palladium
functional: DFT-r2SCAN
atomic volume: 15.0 A^3/atom
lab value: volume = 14.75 Å³/atom (diffraction)

bcc cesium
functional: B3LYP
magnetization M: 0.00 Bohr magnetons per atom

goslarite (ZnSO4·7H2O)
functional: r²SCANh
bulk modulus K: 27 GPa

monoclinic erbium(III) chloride (C2/m, no. 12)
functional: HSEsol
remark: 4f levels left out
calculated bandgap: 6.45 eV

CsCl-type HfRh
functional: DFT-HSE06
atomic volume: 17.1 A^3/atom
lab value: volume = 16.80 Å³/atom (diffraction)

orthorhombic disilicon dinitride oxide (Cmc21, no. 36)
functional: DFT-HSE06
single-crystal elastic constant C33: 338 GPa
single-crystal elastic constant C44: 143 GPa
single-crystal elastic constant C66: 79.8 GPa

triclinic strontium lithium nitridoaluminate (P-1, no. 2)
functional: HSEsol
atomic volume: 11.2 A^3/atom

orthorhombic B11Ba4FO20 (Cmc21, no. 36)
functional: AM05
atomic volume: 12.3 A^3/atom
lab value: volume = 12.04 Å³/atom (296 K, diffraction)

Tl2BiP2S7 (C2/c)
functional: DFT-PBEsol
lattice parameter along the a axis: 23.011 Å
b-axis length: 6.627 Å
c-axis length: 18.474 Å
beta: 120.61 °

AgTe (Pnma)
functional: revPBE+D3
atomic volume: 23.8 A^3/atom
lab value: volume = 25.74 Å³/atom (diffraction)

chalcopyrite copper indium telluride
functional: rVV10
lattice parameter along the a axis: 6.327 Å
c-axis length: 12.703 Å
lab value: a = 6.17 Å (chalcopyrite, 300 K)

tetragonal Br5CsPb2
functional: MS2
lattice parameter along the a axis: 8.451 Å
c-axis length: 15.677 Å
lab value: a = 8.48, c = 15.25 Å (body-centered tetragonal, 300 K)

tetragonal Ga3Rh (P42/mnm, no. 136)
functional: r²SCAN+D4
formation energy per atom: -0.43 eV per atom
lab value: formation enthalpy = -179.6 kJ/mol (powder, high-temperature direct synthesis calorimetry)

Ni3Sn-type LaAl3 (P63/mmc)
functional: PET-MAD (a learned potential that was trained on r²SCAN), at its own relaxed structure and not DFT's
formation energy per atom: -0.50 eV per atom
lab value: formation enthalpy = -176 kJ/mol (powder, direct calorimetry)

rhombohedral Co3S2Sn2 (R-3m, no. 166)
functional: B3LYP
formation energy per atom: -0.22 eV per atom

cubic zirconium dodecaboride (Fm-3m, no. 225)
functional: vdW-DF3-opt2
bulk modulus K: 237 GPa
lab value: bulk modulus = 234 GPa (from elastic constants measured at low temperature)

cubic europium (Im-3m, no. 229)
functional: optB86b-vdW
remark: in its own antiferromagnetic order
magnetization M: 0.00 Bohr magnetons per atom

antifluorite sodium telluride
functional: optB86b-vdW
atomic volume: 32.1 A^3/atom
lab value: volume = 32.60 Å³/atom (diffraction)

Heusler Co2SnTi (Fm-3m, no. 225)
functional: vdW-DF2
atomic volume: 15.1 A^3/atom
lab value: volume = 14.02 Å³/atom (diffraction)

monoclinic Cl7Nb3Se5 (P21/m, no. 11)
functional: r²SCAN+D3
calculated minimum direct band gap: 1.31 eV
lab value: band gap = 1.49 eV (monoclinic, 300 K)

rock-salt strontia
functional: PBE0
TO phonon frequency at Γ: 209 cm^-1
lab value: zone-centre TO phonon = 227 cm⁻¹

NaMnF3 (Pnma)
functional: rev-vdW-DF2
lattice parameter along the a axis: 5.771 Å
b-axis length: 8.002 Å
c-axis length: 5.526 Å
lab value: a = 5.747, b = 8.004, c = 5.548 Å (diffraction, on the paper's own axes)

marcasite-type RuSb2 (Pnnm)
functional: RPBE
formation energy per atom: -0.21 eV per atom
lab value: formation enthalpy = -50.4 kJ/mol (give or take 0.016, by direct synthesis calorimetry)

GdPd (Cmcm)
functional: rVV10
formation energy per atom: -0.88 eV per atom
lab value: formation enthalpy = -165 kJ/mol, or -0.856 eV per atom (by direct synthesis calorimetry)

1T-chromium ditelluride (P-3m1, no. 164)
functional: r²SCAN+rVV10
longitudinal wave velocity v_l: 3.04 km/s
speed of sound (shear): 1.57 km/s
Debye temperature (Θ_D): 172 K

tetragonal Ag2KPS4 (I-42m, no. 121)
functional: vdW-DF3-opt2
calculated minimum direct band gap: 1.57 eV

zinc(II) selenide
functional: PET-OMat, Reuss's bound at 300 K, on a structure that the potential relaxed and DFT didn't
bulk modulus K: 54 GPa
lab value: bulk modulus = 64 GPa

trigonal Bi2CaMg2 (P-3m1, no. 164)
functional: B3LYP
formation energy per atom: -0.78 eV per atom

C16 NiZr2
functional: vdW-DF-cx
orientation-averaged shear modulus G: 23.7 GPa
isotropic modulus of elasticity E: 67.1 GPa
aggregate Poisson's ratio: 0.414
single-crystal elastic constant C11: 176 GPa
single-crystal elastic constant C12: 132 GPa
single-crystal elastic constant C13: 94.8 GPa
lab value: C11 = 159 GPa (CuAl2 (C16) type), C12 = 128.2 GPa (single crystal, 293 K), C13 = 85.7 GPa (single crystal, 293 K); NiZr2 (I4/mcm): Young's modulus = 76.82 GPa (polycrystal, film, nanoindentation)

orthorhombic zinc monoantimonide (Pbca, no. 61)
functional: DFT-HSE06
calculated bandgap: 0.63 eV
lab value: band gap = 0.56 eV (orthorhombic, 0 K)

2H-MoSe2 (P63/mmc)
functional: revPBE+D3, Reuss's bound, as under hydrostatic pressure
bulk modulus K: 63 GPa
lab value: bulk modulus = 45.7 GPa (2H, high-pressure X-ray diffraction)

K3Cr2P3S12 (P21/c)
functional: B3LYP
remark: it relaxed far from the starting structure
Cr spin magnetic moment m_s: 2.81 μ_B